We ran GFN1-xTB (tight binding) on tetragonal Ga2Al2PAs3 (P-4m2) (biaxially strained by -1% in the (001) plane) and found that its atomic volume is 22.4 A^3/atom.

When cubic CeSb (Fm-3m) (biaxially strained by +2% in the (001) plane) is calculated with TPSS, the atomic volume is 33.1 A^3/atom.

When orthorhombic Co3Ni2Si10 (Immm) is calculated with GFN1-xTB (tight binding), the atomic volume is 14.0 A^3/atom.

When monoclinic Y2HfTiO7 (Cm) (biaxially strained by +1% in the (100) plane) is calculated with PET-OMAD-S (machine-learned potential), the atomic volume is 15.4 A^3/atom.

When trigonal In3P2As (P3m1) is calculated with AM05, the atomic volume is 26.4 A^3/atom.

When ScMn2AlAs (I4mm) (spins alternating (001) planes) is calculated with GGA-PBEsol, the atomic volume is 15.3 A^3/atom.

When tetragonal MnAu2 (I4/mmm) is calculated with PET-OMat-S (machine-learned potential), the atomic volume is 16.9 A^3/atom.

We ran rVV10 on hexagonal BN (P63/mmc) (biaxially strained by +2% in the (0001) plane) and found that its atomic volume is 9.6 A^3/atom. In the lab, unstrained BN (P63/mmc) shows a volume of 9.04 Å³/atom (diffraction).

We ran PET-MAD-S 1.6+D3(BJ) (machine-learned potential) on rhombohedral ordered RuGe0.75Si0.25 (R3) and found that its atomic volume is 13.8 A^3/atom.

We ran DFT-LDA on hexagonal B2NP (P-6m2) and found that its atomic volume is 11.7 A^3/atom.

We ran r2SCAN meta-GGA on trigonal K3ClI2 (P-3m1) and found that its atomic volume is 39.7 A^3/atom.

We ran PET-OMat-S (machine-learned potential) on tetragonal ordered InP0.5As0.5 (P-4m2) (biaxially strained by +0.75% in the (001) plane) and found that its atomic volume is 28.2 A^3/atom.

When monoclinic WCr3O12 (Pm) is calculated with rVV10, the atomic volume is 12.2 A^3/atom.

We ran GGA-PBEsol on rhombohedral Sb2MnFeO6 (R3) (+1% [0001] uniaxial strain) and found that its atomic volume is 12.1 A^3/atom.

We ran GGA-PBEsol on trigonal SnSi5C6 (P3m1) and found that its atomic volume is 11.2 A^3/atom.

When β-Si3N4 (P63/m) (at p = 7.5 GPa) is calculated with GFN1-xTB (tight binding), the atomic volume is 10.9 A^3/atom. Measurements on Si3N4 (P63/m) at ambient pressure find a volume of 10.39 Å³/atom (150 K, diffraction).

When orthorhombic W3Ge2Si4 (Fmm2) (biaxially strained by -0.8% in the (010) plane) is calculated with GGA-PBEsol, the atomic volume is 13.7 A^3/atom.

We ran SevenNet-l3i5 (machine-learned potential) on hexagonal CuBC (P-6m2) and found that its atomic volume is 8.4 A^3/atom.

When trigonal ordered Sn0.2Si0.8C (P3m1) (-2% [0001] uniaxial strain) is calculated with GFN1-xTB (tight binding), the atomic volume is 11.5 A^3/atom.

We ran BLYP on L12 Pt3Ga (Pm-3m) and found that its atomic volume is 16.4 A^3/atom. Measurements on Pt3Ga (P4/mbm) find a volume of 14.76 Å³/atom (diffraction).

When hexagonal CrWN2 (P-6m2) (biaxially strained by -1% in the (0001) plane) is calculated with PET-OMat-S (machine-learned potential), the atomic volume is 9.4 A^3/atom.

When tetragonal Mg2CoGe2O7 (P-421m) is calculated with PBE+U, the atomic volume is 13.0 A^3/atom.

We ran GGA-PBEsol on trigonal TaNb2C3 (P-3m1) and found that its atomic volume is 11.0 A^3/atom.

When cubic YCd (Pm-3m) is calculated with PET-OMat-S (machine-learned potential), the atomic volume is 26.4 A^3/atom. Experiment gives it a volume of 25.72 Å³/atom (diffraction).